{"compound": "Co₂Ni₂SiGe₃", "space_group": "Pm", "system": "ε_biax = -0.8% in the (001) plane", "method": "LDA", "volume [Å³ per atom]": 12.1}
{"compound": "GeSb₂Se₂Te₂", "system": "ultrathin sheet, uniaxial strain of +1.5% parallel to the shortest primitive vector, no Poisson relaxation", "method": "HSE06@PBE", "remark": "doubtful", "electron affinity [eV]": 5.44}
{"compound": "MoTaAs3", "space_group": "C2/m", "system": "+1% uniaxial strain along [100], other dimensions held", "method": "PET-MAD-S 1.6 (machine-learned potential)", "energy relative to the unstrained cell [meV/atom]": 0.964, "uniaxial stress, positive in tension [GPa]": 1.636}
{"compound": "ordered W₀.₁₂₅Mo₀.₈₇₅N", "space_group": "Cm", "method": "r²SCAN", "lattice constant a [Å]": 10.04, "lattice constant b [Å]": 5.731, "lattice constant c [Å]": 5.634, "density [g/cm³]": 9.909, "mean distance to the nearest neighbour [Å]": 2.150, "β of the conventional cell [°]": 90.06}
{"compound": "ordered PtGe₀.₅Si₀.₅", "space_group": "Pmn2₁", "system": "ε_biax = +0.5% in the (010) plane", "method": "PBE", "density of states within about 0.2 eV of the Fermi level [states/eV per atom]": 0.249, "energy relative to the unstrained cell [meV/atom]": 0.442, "mean in-plane stress, positive in tension [GPa]": 0.945}
{"compound": "HfSiC₂", "space_group": "R3m", "method": "PBE0", "computed band gap [eV]": 2.68}
{"compound": "ordered MoS₀.₂₅Te₁.₇₅", "space_group": "P3m1", "method": "LDA (VWN)", "computed band gap [eV]": 0.00}
{"compound": "In₂GaP₃", "space_group": "Imm2", "system": "under uniaxial strain of +0.8% in the [010] direction", "method": "PBEsol+D3", "hole mass (harmonic mean over directions) [m_e]": 0.155, "energy relative to the unstrained cell [meV/atom]": 0.440, "uniaxial stress, positive in tension [GPa]": 0.791}
{"compound": "PtAuSn₆Bi₂", "space_group": "C2", "method": "MACE-MPA-0 (machine-learned potential)", "remark": "without LO-TO splitting", "highest zone-center phonon frequency [cm⁻¹]": 123}
{"compound": "ordered CsCl₀.₅Br₀.₅", "space_group": "C2/m", "method": "HSE06@PBE", "computed smallest direct gap [eV]": 5.540}
{"compound": "SnSi₅C₆", "space_group": "P3m1", "system": "ε_biax = -0.75% in the (101̄0) plane", "method": "PBEsol", "volume [Å³ per atom]": 11.1}
{"compound": "La₂HgPbSi₂", "space_group": "Imm2", "system": "under uniaxial strain of +0.75% in the [100] direction", "method": "PBEsol", "lattice constant a [Å]": 4.410, "lattice constant b [Å]": 4.547, "lattice constant c [Å]": 15.14, "density [g/cm³]": 8.111, "mean distance to the nearest neighbour [Å]": 2.791, "shortest distance from Si to its first shell of neighbours [Å]": 2.476}
{"compound": "Ti₅MoN₆", "space_group": "C2/m", "system": "uniaxially strained by -3.6% along [001], zero transverse strain", "method": "r²SCAN", "density of states within about 0.4 eV of the Fermi level [states/eV per atom]": 0.411, "energy relative to the unstrained cell [meV/atom]": 23.22, "uniaxial stress, positive in tension [GPa]": -21.95}
{"compound": "CuInW2O8", "space_group": "C2/c", "method": "PBEsol", "formation energy [eV per atom]": -1.85}
{"compound": "Mo₂ReS₅Se", "system": "ultrathin sheet, isotropic in-plane strain of -0.8%", "method": "PBE", "remark": "doubtful", "work function [eV]": 3.83}
{"compound": "Ba2ZrSnO6", "space_group": "P4/mmm", "system": "-2% uniaxial strain along [001]", "method": "HSE06@PBE", "computed band gap [eV]": 4.24, "lab value": "unstrained BaZr0.5Sn0.5O3 (alloy, Pm-3m): band gap = 4.2 eV (UV-vis diffuse reflectance at room temperature)"}
{"compound": "TaVS₅", "space_group": "P2/m", "method": "SCAN", "density of states within about 0.4 eV of the Fermi level [states/eV per atom]": 0.427}
{"compound": "FeCo₂Pt", "space_group": "Pmm2", "system": "under uniaxial strain of +0.8% in the [010] direction", "method": "LDA (VWN)", "net magnetic moment [μB per atom]": 1.54}
{"compound": "In₂MoO₆", "space_group": "P3̄1m", "method": "PBEsol", "remark": "doubtful", "mean electron effective mass [electron masses]": 1.09}
{"compound": "MgCdZn2S4", "space_group": "P3m1", "system": "-0.5% biaxial strain in the (0001) plane", "method": "MACE-MPA-0 (machine-learned potential)", "energy relative to the unstrained cell [meV/atom]": 0.380, "mean in-plane stress, positive in tension [GPa]": -0.546}
{"compound": "TiTa₂", "space_group": "Fd3̄m", "system": "constrained to the HfTa₂ lattice", "method": "r²SCAN", "remark": "doubtful; without LO-TO splitting", "highest zone-center phonon frequency [cm⁻¹]": 223}
{"compound": "InGa6Sb7", "space_group": "R3m", "system": "+1% uniaxial strain along [11-20]", "method": "PBE", "mean transverse strain [%]": -0.253}
{"compound": "TiReTe4", "space_group": "P-6m2", "system": "at 4 GPa", "method": "rev-vdW-DF2", "volume [Å³ per atom]": 24.4}
{"compound": "VAlO₃", "space_group": "R32", "system": "ε_biax = +0.5% in the (0001) plane", "method": "MACE-MPA-0 (machine-learned potential)", "energy relative to the unstrained cell [meV/atom]": 0.586, "mean in-plane stress, positive in tension [GPa]": 1.950}